Simulation summary

Calculations on NaCl-type YAs (at a pressure of 1.5 GPa) with r²SCAN yield a DOS near EF (about ±0.2 eV) of 0.081 states/eV per atom. Calculations on GaSbP2 (space group P-4m2) with PBEsol (remark: without LO-TO splitting) yield a maximum zone-center phonon frequency (no LO-TO splitting) of 308 cm^-1. With rev-vdW-DF2, we obtain for HfSnS2Se2 (space group P3m1) (+1% biaxial strain in the (0001) plane) a calculated Eg^dir of 0.846 eV. In experiments on MgLa2Ge2 (P4/mbm), a = 7.591, c = 4.486 Å (powder X-ray diffraction). With PBEsol, we obtain for MgLa2Ge2 (space group P4/mbm) a cell length a of 7.525 Å, a unit-cell parameter c of 4.448 Å, a density ρ of 5.899 g/cm³, a mean distance to the closest neighbouring atom of 2.855 Å, a smallest first-neighbour distance of lanthanum of 3.094 Å and a d_max from La to its first coordination shell of 3.913 Å. Calculations on rock-salt TiN with r²SCAN (remark: without LO-TO splitting) yield a maximum zone-center phonon frequency (no LO-TO splitting) of 525 cm^-1. Calculations on GaAl2B2N5 (space group Cm) (uniaxially strained by -2% along [001]) with PBEsol yield a d_max from N to its first coordination shell of 1.902 Å and a ⟨ε⊥⟩ of 0.634 %. Calculations on SrHfBi2Sb2 (space group Aem2) ((100)-plane biaxial strain: -1.5%) with PBEsol (remark: doubtful) yield a strain-induced change in total energy of 4.835 meV per atom. With rev-vdW-DF2, we obtain for ZrN (space group P6_3/mmc) a DOS near EF (about ±0.2 eV) of 0.273 states/eV per atom.